First-principles data

BaCrNb4O8 (P4/m) by r2SCAN -> net magnetization 0.00 μB per atom
FeWCl6 (Pmma, #51) by r2SCAN+U+rVV10 -> calculated band gap 1.24 eV
Cu2CSe3 (P-1, #2) by r2SCAN+rVV10 -> volume per atom 19.1 Å³ per atom
PaBN (Cmcm, #63) by r2SCAN -> net magnetization 0.00 μB per atom
Ti4MnGa3 (P4/mmm) by r2SCAN -> bulk modulus B 100 GPa
CuO (I41/acd) by a test of r2SCAN+U's magnetic order (no splitting calculated) (remark: not an altermagnet) -> HSE06-calculated average altermagnetic (AM) splitting of opposite-spin bands 0.000 eV
Nb2Rh2B3 (Cm, #8) by r2SCAN -> volume per atom 11.4 Å³ per atom
Mn4O5(OH)3 (P1, #1) by r2SCAN+U -> bulk modulus B 162 GPa
Bi2TeSe6 (C2, #5) by r2SCAN+rVV10 -> mass density 6.66 g/cm3, energy relative to competing phases 11 meV/atom, crystal binding energy relative to isolated atoms 2.88 eV atom⁻¹, D(EF) 0.04 per eV per atom
CuC (R-3m) by r2SCAN+rVV10 -> mass density 6.21 g/cm3, energy relative to competing phases 40 meV/atom, crystal binding energy relative to isolated atoms 5.88 eV atom⁻¹, D(EF) 0.15 per eV per atom; vs experimental value: CuC (face-centered tetragonal, CaC2-like): density 4.62 g/cm³ (pycnometry)
ordered Cs0.125K0.75Na0.125Ge0.5Si0.5 (P21/c, #14) by r2SCAN -> calculated band gap 1.35 eV
GdCo (I41/amd) by r2SCAN -> G-modulus 36 GPa, modulus of elasticity 93 GPa
Sr3Sn3Bi4 (R-3m, #166), no spin by r2SCAN -> formation energy from the elements -0.38 eV atom⁻¹
ZnSn2Sb2 (Imma, #74) by r2SCAN+rVV10 -> net magnetization 0.00 μB per atom
Zn2SiO3Se (Pbcm, #57) by r2SCAN+rVV10 -> mass density 4.45 g/cm3, crystal binding energy relative to isolated atoms 4.71 eV atom⁻¹
ScMnFe (Cmcm) by r2SCAN -> volume per atom 15.5 Å³ per atom
InBi (Pnnm, #58) by r2SCAN+rVV10 -> volume per atom 35.7 Å³ per atom; vs experimental value: InBi (P4/nmm): volume 29.88 Å³/atom (diffraction)
CaMgPb (Pnma, #62), (101) surface by r2SCAN -> surface energy γ 0.72 J/m2
CaCuGe2O6 (C2/c, #15) by r2SCAN+U -> volume per atom 11.9 Å³ per atom; vs experimental value: CaCuGe2O6 (P21/c): volume 11.77 Å³/atom (328 K, diffraction)
MgF2 (Pbcn, #60) by derived from diffusion Monte Carlo on cohesion (with LDA's fixed nodes) and from the RPA on formation and cohesion (on r2SCAN's orbitals) -> RPA underestimation of the cohesive energy 0.25 eV atom⁻¹
HgReO3 (Pn-3, #201) by r2SCAN+rVV10 -> net magnetization 0.00 μB per atom
Co(H2PO2)Cl·H2O (Pbca, #61) by r2SCAN+U+rVV10 -> volume per atom 11.2 Å³ per atom; vs experimental value: volume 11.50 Å³/atom (diffraction)
(C2H5ON)(As4O6) (P-1, #2), species: CO2, start: crystal by r2SCAN+D3 -> theoretical gravimetric CO2 release capacity 19.4 %
CaFeO3 (P63/mmc, #194) by r2SCAN+U -> formation energy from the elements -2.13 eV atom⁻¹
ZnSnSe2 (I4/mcm, #140) by r2SCAN+rVV10 -> mass density 6.37 g/cm3, energy relative to competing phases 190 meV/atom, crystal binding energy relative to isolated atoms 3.10 eV atom⁻¹, D(EF) 0.06 per eV per atom
MgH10SO8 (P1, #1) by a learned potential, on a structure that the potential relaxed and DFT didn't -> volume after relaxation with a machine-learning interatomic potential instead of DFT 8.68 Å³ per atom, ΔEf with both energy and relaxation from an ML potential instead of DFT -1.373 eV atom⁻¹, energy relative to competing phases from a machine-learning potential, on a geometry optimized with the potential but not with DFT 42 meV/atom
Mn4GeSe2 (C2/m, #12) by r2SCAN -> mass density 4.59 g/cm3, energy relative to competing phases 158 meV/atom, crystal binding energy relative to isolated atoms 3.58 eV atom⁻¹
B20 MnSi (P213), (210) surface by r2SCAN -> workfunction 4.42 eV
CaFeCuAs2 (P3m1, #156) by r2SCAN -> bulk modulus B 70 GPa
Ta27Os16C26 (P-3), no spin by r2SCAN -> volume per atom 12.0 Å³ per atom
Ba3V4Ag3 (C2/m, #12), no spin by r2SCAN -> mass density 5.79 g/cm3, crystal binding energy relative to isolated atoms 3.43 eV atom⁻¹, D(EF) 1.095 per eV per atom
AcAgOSe (P4/nmm, #129) by r2SCAN -> G-modulus 34 GPa, modulus of elasticity 88 GPa